Calculated properties

Crystal	Symmetry	System	Functional	Volume [A^3/atom]	measured
GaAlNP	No. 156	-2.25% uniaxial deformation along [11-20]	SOGGA11	15.0	-
MgAl2SnO6	P-3m1	-	rVV10	11.5	-
SnGe7	No. 156	-	GFN1-xTB (tight binding)	25.2	-
Cd4SnSSe4	No. 160	-	DFT-LDA	21.8	-
In4P2AsSb	No. 82	-	GGA-PBEsol	28.2	-
ilmenite-type ZnGeO3	R-3	-	PET-OMAD-S (machine-learned potential)	9.9	-
In2Al2GaP4As	Imm2	-	DFT-LDA	22.2	-
Ta2GaC	R3m	-	PET-OMAD-S (machine-learned potential)	14.0	-
K4BeAs2	R-3m	-	GGA-PBEsol	33.5	volume 34.33 Å³/atom (diffraction)
Pb5S3Se2	No. 166	-3% uniaxial deformation along [0001]	SevenNet-l3i5 (machine-learned potential)	28.0	-
Rb2Zn2H4ClF	I4/mmm	-	PET-MAD-S 1.6 (machine-learned potential)	15.3	-
WRu2Ir	No. 63	-	HSE	13.9	-
In3BP4	No. 115	-	MS0	21.8	-
SnSi2CGe2	Imm2	-	r²SCAN	19.2	-
InAl3P2Sb2	No. 8	-	SevenNet-0 (machine-learned potential)	26.4	-
NbCr2C2	No. 166	+0.75% uniaxial deformation along [1-100]	GGA-PBEsol	10.3	-